DFT results

Ta₆FeSb₂ (space group P6̄2m, no. 189) by TM -> mean atomic volume 17.7 Å3/atom
Hf2NiSi2 (space group C2/m), +2.4% biaxial strain in the (001) plane by PET-OMat-S (machine-learned potential) -> mean atomic volume 16.1 Å3/atom
Cr2TaMoC4 (space group Cm) by PBEsol -> mean atomic volume 9.5 Å3/atom
Cu₂ZnPbS₂Se₂ (space group Fmm2, no. 42) by HSE06 -> mean atomic volume 22.4 Å3/atom
ZnAl2SnO6 (space group R3) by r2SCAN -> mean atomic volume 9.7 Å3/atom
NbAlN (space group P4/nmm, no. 129) by HSE06 -> mean atomic volume 12.1 Å3/atom
Al₆N₂P₃As (space group P3m1, no. 156), biaxial ε∥ = +2%, (0001) plane by r2SCAN -> mean atomic volume 17.7 Å3/atom
Co₂₁Ga₂B₆ (space group Fm3̄m, no. 225), P = 8 GPa by r2SCAN -> mean atomic volume 9.4 Å3/atom
Ti₂CoN₂ (space group I4/mmm, no. 139) by MACE-MPA-0 (machine-learned potential) -> mean atomic volume 10.1 Å3/atom
FeSb₂O₆ (space group P3̄1m, no. 162), P3̄1m ordering, 33% unlike pairs by MACE-MPA-0 (machine-learned potential) -> mean atomic volume 12.7 Å3/atom
CoV (space group Pm3̄m, no. 221) by PET-OMat-S (machine-learned potential) -> mean atomic volume 12.2 Å3/atom
Sc₄In₃N₇ (space group I4/mmm, no. 139), I4/mmm ordering, 38% unlike pairs by PET-OMat-S+D3(BJ) (machine-learned potential) -> mean atomic volume 11.9 Å3/atom
potassium ytterbium diselenide (space group P6₃/mmc, no. 194) by HSE06 -> mean atomic volume 28.1 Å3/atom; vs measured: KYbSe2 (R-3m): volume = 27.68 Å³/atom (293 K, diffraction)
C₁₀Br₈N₂ (space group P2₁/c, no. 14), P = 3 GPa by HSE06+D3(BJ) -> mean atomic volume 17.4 Å3/atom
Ag₂PdO₂ (space group Immm, no. 71), biaxial ε∥ = -1%, (010) plane by PET-MAD-S 1.6 (machine-learned potential) -> mean atomic volume 13.5 Å3/atom; vs measured: unstrained Ag2PdO2 (Immm): volume = 13.56 Å³/atom (diffraction)
B2 ScAg (space group Pm3̄m, no. 221) by PET-OMAD-S (machine-learned potential) -> mean atomic volume 19.3 Å3/atom; vs measured: volume = 19.86 Å³/atom (diffraction)
Hg2Ge2PAs3 (space group C2), +0.5% biaxial strain in the (001) plane by r2SCAN -> mean atomic volume 24.8 Å3/atom
KAuCdS₂ (space group P2/c, no. 13) by PBEsol -> mean atomic volume 25.4 Å3/atom
Ba3Cu6SiGe2 (space group C2/m), +1.5% biaxial strain in the (001) plane by HSE06 -> mean atomic volume 22.7 Å3/atom
UNi₄Al (space group F4̄3m, no. 216) by HSE06 -> mean atomic volume 13.1 Å3/atom
MoAs2 (space group Cmc21) by PBEsol -> mean atomic volume 16.7 Å3/atom; vs measured: MoAs2 (C2): volume = 16.77 Å³/atom (diffraction)
ordered CdSnSe₁.₅Te₀.₅ (space group P4mm, no. 99) by PET-OMAD-S (machine-learned potential) -> mean atomic volume 25.5 Å3/atom
PtCu₂Te₆ (space group P3̄1m, no. 162) by PBEsol -> mean atomic volume 23.3 Å3/atom
HfZr₂PtSe₈ (space group P2/m, no. 10) by LDA -> mean atomic volume 22.7 Å3/atom
TiW₂NiSi₄ (space group Pm, no. 6), uniaxially strained by +2.4% along [010] by PBEsol -> mean atomic volume 13.6 Å3/atom
GaVSe₄ (space group P2₁2₁2, no. 18) by PET-OMat-S (machine-learned potential) -> mean atomic volume 21.4 Å3/atom
PtFe₆Ni₇ (space group P4/mmm, no. 123) by EAM (force field) -> mean atomic volume 11.5 Å3/atom
YPd (space group Pm3̄m, no. 221) by MEAM (force field) -> mean atomic volume 20.9 Å3/atom
Ba₂Ti₁₃O₂₂ (space group Cmce, no. 64) by r2SCAN+rVV10 -> mean atomic volume 11.0 Å3/atom; vs measured: volume = 11.20 Å³/atom (diffraction)
ordered YTa₀.₅Nb₀.₅Si (space group P4̄m2, no. 115) by PBEsol -> mean atomic volume 20.1 Å3/atom
HfCoGe (space group Pnma, no. 62), uniaxially strained by +0.5% along [010] by PBEsol -> mean atomic volume 14.8 Å3/atom
Na2SeO4 (space group Cmcm), +1.5% uniaxial strain along [010] by PBEsol -> mean atomic volume 14.1 Å3/atom; vs measured: unstrained Na2SeO4 (Fddd): volume = 13.94 Å³/atom (diffraction)